Crystal; Symmetry; System; Method; Remark; Result; experimental value
orthorhombic ordered Sr0.5Ca0.5ZrO3; Cmmm, No. 65; -; MACE-MPA-0 (machine-learned potential); -; bulk modulus 149 GPa; -
rhombohedral ordered Sn0.1Ge0.7Si0.2; R3m, No. 160; +1% isotropic strain within the (0001) plane; optB88-vdW; doubtful; density of states within about 0.2 eV of the Fermi level 0.039 states/eV per atom; -
cubic TiPbO3; Pm-3m, No. 221; under 2.5 GPa; DFT-PBE; without LO-TO splitting; highest zone-center phonon frequency 475 cm-1; TiPbO3 (tetragonal, P4mm) at ambient pressure: highest zone-centre phonon 794 cm⁻¹ (single crystal, A1(LO3) mode, Raman)
tetragonal Zr2NbSr3O9; P4/mmm, No. 123; -; SevenNet-l3i5 (machine-learned potential); without LO-TO splitting; highest zone-center phonon frequency 681 cm-1; -
tetragonal Ta2MgLi2O7; I4/mmm, No. 139; -; MACE-MPA-0+D3(BJ) (machine-learned potential); -; volume 11.8 Å³/atom; -
Bi4PO4Cl; C2/m; -; DFT-PBEsol; -; mean distance from the Cl site to its 22 nearest neighbours 3.611 Å; -
BiSb5Se3Te6; -; isolated sheet, +1.5% uniaxial strain along the shortest lattice vector; PBE0@PBE; -; calculated band gap 1.43 eV; -
Hf3S5Se; -; isolated sheet, biaxial strain ε_∥ = +1.5%; PET-OMAD-S+D3(BJ) (machine-learned potential); -; "energy relative to the unstrained cell 4.409 meV/atom; mean in-plane stress, positive in tension 1.236 N/m"; -
rock-salt TiC; Fm-3m; -; PET-OMAD-S (machine-learned potential); -; "shear modulus (Hill average) 157.2 GPa; Young's modulus (Hill average) 396.6 GPa; elastic constant C11 543.1 GPa; elastic constant C12 143.8 GPa; elastic constant C44 133.9 GPa; Poisson's ratio (Hill average) 0.261"; shear modulus 182 GPa (isotropic average of measured elastic constants), Young's modulus 451 GPa (fcc), C11 512 GPa (single crystal), C12 113 GPa, C44 175 GPa (NaCl structure), Poisson's ratio 0.188 (NaCl type, ceramic, 296 K, hot pressed, porosity below 2%)
Ni4SiGe; P-6m2; -; DFT-PBE; doubtful: it includes the strain energy of another functional's geometry; formation energy -0.33 eV/atom; -
cubic Ag2TiZn; Fm-3m, No. 225; with the lattice vectors of ZnTiPt2; DFT-r2SCAN; -; "mean distance to the nearest neighbour 2.688 Å; mean distance from the Ag site to its 8 nearest neighbours 2.688 Å"; -
B2 CsBr; -; -; PET-MAD-S 1.6 (machine-learned potential); -; formation energy -2.14 eV/atom; formation enthalpy -97.64 kcal/mol (298 K)